Calculated properties

With DFT (r2SCAN), we obtain for CaZn [Cmcm, orthorhombic] a V/N of 26 A^3/atom.
Calculations on Bi₂HfO₄Se [P4/mmm, tetragonal] with r²SCAN+rVV10 yield a V/N of 15 A^3/atom.
Calculations on Np2Pt3Si4 [Amm2] with DFT (r2SCAN) yield a V/N of 18 A^3/atom.
Calculations on CdZrF6 [Fm-3m] with PBE0 yield a V/N of 19 A^3/atom.
With r²SCAN+D4, we obtain for (AsH₂Cl)(PH₂Cl) [P1, triclinic] a V/N of 17 A^3/atom.
With DFT (r2SCAN), we obtain for Cu₃SiTe₃ [R-3, rhombohedral] a V/N of 24 A^3/atom.
Calculations on HfPt8 [I4/mmm] with DFT (r2SCAN) yield a V/N of 16 A^3/atom.
Calculations on Sr₂CrRuO₆ [R-3, rhombohedral] with r²SCAN+U+rVV10 yield a V/N of 12 A^3/atom.
When TiRuSi (Ima2) is measured, the volume is 14.16 Å³/atom (diffraction). Calculations on TiRuSi [P-62m, hexagonal] with DFT (r2SCAN) yield a V/N of 14 A^3/atom.
Calculations on Li4(B12H12)Cl2 [R-3] with r²SCAN+rVV10 yield a V/N of 11 A^3/atom.
Calculations on Li3MnFe4O8 [P1] with r²SCAN+U yield a V/N of 12 A^3/atom.
With DFT (r2SCAN), we obtain for Mg4SiN4 [P-43m] a V/N of 11 A^3/atom.